Q: What does HSE06 give for ordered BaZr0.5Ti0.5O3 (space group No. 225)?
A: The computed bandgap is 3.7 eV.
In experiments on BaZr0.5Ti0.5O3 (alloy, Pm-3m), the band gap is 3.3 eV (diffuse reflectance).

Task: estimate the WC result for Ru2CoPdSi8 (space group R3m) (at 6 GPa).
Answer: computed bandgap 0.0 eV

Task: estimate the PBEsol result for HfTiO4 (space group I41md).
Answer: computed bandgap 2.4 eV
Experiment gives HfTiO4 (orthorhombic, Pbcn) an optical gap of 3.42 eV (nanostructure, nanocrystalline sputtered film, allowed indirect transition, optical transmission).

Q: What does PBEsol give for Li4SiGeO6 (space group Cm) (+2.4% uniaxial strain along [001])?
A: The computed bandgap is 4.1 eV.